anatase-type tin dioxide (I4_1/amd) / rigid-ion Morse (force field) / Voigt–Reuss–Hill shear modulus 67.09 GPa / polycrystalline Young's modulus (Hill) 177.6 GPa / elastic constant C11 385.2 GPa / elastic constant C12 89.71 GPa / elastic constant C13 104.8 GPa / elastic constant C33 203.4 GPa [measured: SnO2 (P42/mnm): shear modulus 101 GPa (single crystal, Voigt-Reuss-Hill average of ultrasonic elastic constants), Young's modulus 236 GPa (298 K)]
rhombohedral antimony telluride (Sb2Te3) (R-3m) / PBE+D3(BJ) / mean atomic volume 31.5 A^3/atom [measured: volume 31.97 Å³/atom (302 K, diffraction)]
AgCdAsS3 (Cc) / PET-OMat-S (machine-learned potential) / Debye temperature Θ_D from the average sound velocity 199.8 K
cubic TaV4Cr (F-43m), neutral H interstitial, supercell size: 24 atoms / GGA-PBE / maximum host-atom displacement 0.112 Å
rhombohedral B2NP (R3m), (11-20) surface, film 4.3 angstroms in thickness / GGA-PBEsol / surface energy γ 1.11 J/m2
orthorhombic Sc3InAlN5 (Imm2) / PET-OMat-S (machine-learned potential) (remark: without LO-TO splitting) / ω_max(Γ) 655 cm⁻¹
ThGeO4 (I41/a), (001) surface, 11.5 Å film / MACE-MPA-0+D3(BJ) (machine-learned potential) / surface energy γ 1.12 J/m2
rhombohedral MgZn5O6 (R3), In at the Zn position (site 3 of 3), 1 in every 10 substituted / GGA-PBE / unit-cell parameter a 5.758 Å / cell length c 16.04 Å / average distance from the dopant site to its 4 nearest neighbors 2.129 Å / change in average atomic volume 3.506 %